DFT results

Pt3W(10-1) slab (space group C2/m) / r2SCAN / vacuum work function: 5.18 eV
2H-NbS2 / r2SCAN / crystal density: 4.24 g/cm3 / decomposition energy (negative if stable): -6 meV atom⁻¹ / atomisation energy per atom: 5.33 eV per atom [expt.: density 4.41 g/cm³ (hexagonal); NbS2 (phase not stated): cohesive energy 5.68 eV per atom]
Rh5Bi8 (space group C2/m), (001) surface / r²SCAN+rVV10 / specific surface energy: 0.75 J m-2
hexagonal diamond Si / r2SCAN / G: 68 GPa / tensile modulus: 165 GPa [expt.: Si (Fd-3m): shear modulus 64.1 GPa; Si (phase not stated): Young's modulus 160 GPa (membrane material)]
CsSc2SnTe2 (space group P-3m1) / r2SCAN / crystal density: 5.16 g/cm3 / decomposition energy (negative if stable): 115 meV atom⁻¹ / atomisation energy per atom: 3.85 eV per atom / DOS at the Fermi level: 0.41 per eV per atom
MoBi23As8Se24 (space group Cm) / r²SCAN+rVV10 / ΔE_f: -0.25 eV per atom
Ti6Zr3SbO20 (space group P2), neutral titanium vacancy, titanium-rich environment / r2SCAN / defect formation energy: 7.00 eV
SrZnSb2 (space group Pnma) / r²SCAN+rVV10 / mean atomic volume: 27.6 Å³ per atom [expt.: volume 28.08 Å³/atom (diffraction)]
BeNaN (space group P4/nmm) / HSE06 / theoretical energy band gap: 3.02 eV
BeAu4Cu (space group P4/mmm) / r2SCAN / crystal density: 15.94 g/cm3 / decomposition energy (negative if stable): 8 meV atom⁻¹ / atomisation energy per atom: 3.64 eV per atom / DOS at the Fermi level: 0.27 per eV per atom
orthorhombic Mo3In2O12 / HSE06 / mean atomic volume: 18.8 Å³ per atom
EuICl (space group Pmmn) / r²SCAN+rVV10 (remark: the magnetic order is undecided) / net magnetization: 2.33 Bohr magnetons per atom
Ra2CeOsO6 (space group P63/mmc) / r2SCAN / ΔE_f: -2.65 eV per atom
VO2Cl (space group P4/n) / HSE06 / theoretical energy band gap: 2.78 eV
Na2BaO2 (space group P-3m1) / r²SCAN+rVV10 / ΔE_f: -1.96 eV per atom
Sc4YCaO8 (space group P21/m) / r2SCAN / ΔE_f: -3.65 eV per atom